Within PET-MAD-S 1.6 (machine-learned potential), HfTaCN (P4/mmm) is found to have a volume per atom of 11.4 Å3/atom. CaCoNiP2 (I-4m2) (+2.4% uniaxial strain along [001]) was studied in PBEsol, where its volume per atom equals 13.9 Å3/atom. Within MACE-MPA-0 (machine-learned potential), PbVO2S (P4/mmm) (at 6 GPa) is found to have a volume per atom of 15.2 Å3/atom. spinel ZnCo2S4 (+2.4% biaxial strain in the (110) plane) was studied in PET-OMAD-S (machine-learned potential), where its volume per atom equals 15.6 Å3/atom. VMnFe4 (P-6m2) (+1.5% biaxial strain in the (0001) plane) was studied in PBEsol (remark: doubtful), where its volume per atom equals 11.6 Å3/atom. When PbF2 (Fm-3m) is measured, the volume is 18.02 Å³/atom (diffraction). PbF2 (Fm-3m) was studied in LDA, where its volume per atom equals 16.3 Å3/atom. Within r2SCAN, Th2Sn3Bi3 (R-3m) (+1.5% uniaxial strain along [0001]) is found to have a volume per atom of 28.8 Å3/atom. Within MACE-MPA-0+D3(BJ) (machine-learned potential), InGa2P3 (P3m1) is found to have a volume per atom of 22.2 Å3/atom. ordered Sn0.75Ge0.25O (Cm) (-1% uniaxial strain along [001]) was studied in rev-vdW-DF2, where its volume per atom equals 16.9 Å3/atom. Within PBE, ScCu2 (I41/amd) is found to have a volume per atom of 15.5 Å3/atom. When CuGaSe2 (I-42d) is measured, the volume is 21.76 Å³/atom (293 K, diffraction). CuGaSe2 (P63/mmc) was studied in PBEsol, where its volume per atom equals 22.5 Å3/atom. In experiments on AgBr (Fm-3m), the volume is 24.07 Å³/atom (diffraction). B2 silver bromide was studied in PET-OMAD-S (machine-learned potential), where its volume per atom equals 21.3 Å3/atom. TiCrC2 (R-3m) (-1.2% uniaxial strain along [0001]) was studied in PBEsol, where its volume per atom equals 8.9 Å3/atom. Measurements on unstrained Mo6SnS8 (R-3) find a volume of 18.54 Å³/atom (diffraction). Within SevenNet-0 (machine-learned potential), Chevrel-phase Mo6SnS8 (+0.8% biaxial strain in the (10-10) plane) is found to have a volume per atom of 19.1 Å3/atom. ordered WS0.75SeTe0.25 (P3m1) was studied in rev-vdW-DF2, where its volume per atom equals 20.2 Å3/atom. In4Sb3N (P-43m) was studied in PET-OMat-S (machine-learned potential), where its volume per atom equals 30.3 Å3/atom. Ga3P2As (P3m1) (+1.5% uniaxial strain along [0001]) was studied in GFN1-xTB (tight binding), where its volume per atom equals 23.2 Å3/atom. MoRu4 (P-6m2) was studied in PET-OMat-S (machine-learned potential), where its volume per atom equals 14.2 Å3/atom. Within PET-OMat-S (machine-learned potential), ScB4N5 (R3m) is found to have a volume per atom of 7.3 Å3/atom. Within LDA, LiMg2 (P-62m) is found to have a volume per atom of 20.4 Å3/atom. Within PBE, SnSi2O6 (C222) is found to have a volume per atom of 16.5 Å3/atom. Within MACE-MPA-0 (machine-learned potential), Pb2SnTiO6 (Pm) is found to have a volume per atom of 13.7 Å3/atom. Within Stillinger-Weber (force field), ordered Cd0.5Zn0.5Se0.5Te0.5 (R3m) is found to have a volume per atom of 27.8 Å3/atom. InGaSb2 (P3m1) was studied in r2SCAN, where its volume per atom equals 32.0 Å3/atom.